First-principles data

## rhombohedral GeTe
r²SCAN+rVV10 results
stiffness matrix element C33: 40.76 GPa
stiffness matrix element C44: 34.38 GPa
Poisson's ratio (Hill): 0.193
longitudinal acoustic velocity (polycrystalline average): 3.505 km s⁻¹
polycrystalline shear wave velocity: 2.162 km s⁻¹
Debye temperature Θ<sub>D</sub> from the average sound velocity: 236.3 K
measured: Poisson's ratio = 0.25 (rhombohedral, ceramic, 300 K, derived from ultrasonic sound velocities), longitudinal speed of sound = 3.3 km/s (polycrystal, resonant ultrasound spectroscopy), transverse speed of sound = 1.959 km/s (rhombohedral, ceramic, 300 K, ultrasonic flaw detector), Debye temperature = 166 K (calorimetric, from liquid-helium-range heat capacity)

## Ag3Bi2SbTe6 [P-3m1]
SevenNet-l3i5 (machine-learned potential) results
formation energy from the elements: -0.14 eV atom⁻¹

## SrRuS3 [Pm-3m]
MS2 results
cell volume per atom: 21.2 A^3/atom

## Hf1 O4 Sn1 [Cmmm, No. 65], ε = +2.4% along [001], all other strain components zero
PET-MAD-S 1.6+D3(BJ) (machine-learned potential) results
softest optical mode frequency at q = 0 (negative if unstable): 117.2 1/cm

## Se8 Sn3 Zr1 [P-3m1, No. 164]
rVV10 results
cell length a: 3.901 Å
lattice parameter c: 24.43 Å
theoretical density: 5.566 g/cc
⟨d<sub>NN</sub>⟩: 2.766 Å
shortest bond length from Se to its first coordination sphere: 2.741 Å
longest Se–X distance (X = first-shell neighbor): 2.775 Å

## Al1 Ga2 O6 Sc1 [R3, No. 146]
PET-OMAD-S (machine-learned potential) results
cell volume per atom: 9.8 A^3/atom

## L12 FePd<sub>3</sub> [Pm-3m, No. 221]
AM05 results
average DOS within approximately ±0.2 eV of the Fermi level: 0.870 states/eV per atom
mean Fermi speed: 2.776 10⁵ m/s
electron spin polarization in an energy window around E<sub>F</sub>: -48.36 %
maximum spin magnetic moment on a single atom: 3.340 Bohr magnetons
measured: ordered moment = 2.73 μB (AuCu3 type, for Fe, literature value, atomic order possibly incomplete)

## alpha-NiS, +2.4% equibiaxial strain in (0001)
DFT (PBE) results
average DOS within approximately ±0.2 eV of the Fermi level: 0.724 states/eV per atom
mean Fermi speed: 3.283 10⁵ m/s
E(ε) − E(0): 10.54 meV/atom
average in-plane stress (tensile positive): 5.163 GPa

## Mg2 Se3 Te1 Zn2 [Fmm2, No. 42], -0.75% equibiaxial strain in (001)
HSE06@PBE results
calculated direct gap E<sub>g</sub>,dir: 2.389 eV

## Cu1 Ga1 S1 Se1 [I2<sub>1</sub>2<sub>1</sub>2<sub>1</sub>, No. 24]
PET-OMAD-S (machine-learned potential) results
cell volume per atom: 19.8 A^3/atom

## Ti6BSi2 [P-62m], +1.6% biaxial strain in the (0001) plane, other dimensions held
WC results
average DOS within approximately ±0.2 eV of the Fermi level: 0.650 states/eV per atom

## Eu1 Si1 Zn1 [Immm, No. 71], +1.6% equibiaxial strain in (100)
DFT (PBEsol) results
longest Eu–X distance (X = first-shell neighbor): 3.230 Å

## As1 Mn1 Ru1 [P-62m, No. 189], +1.5% equibiaxial strain in (0001)
LAK results
calculated E<sub>g</sub>: 0.00 eV

## KLaNBr [R3m], +0.8% biaxial strain in the (11-20) plane
DFT (PBEsol) results
cell volume per atom: 24.9 A^3/atom

## Bi1 Sb1 Se3, 2D slab
DFT (PBEsol) results
electron affinity: 5.01 eV

## C5 Ge1 Si4 [R3m, No. 160]
PET-OMAD-S (machine-learned potential) results
formation energy from the elements: -0.13 eV atom⁻¹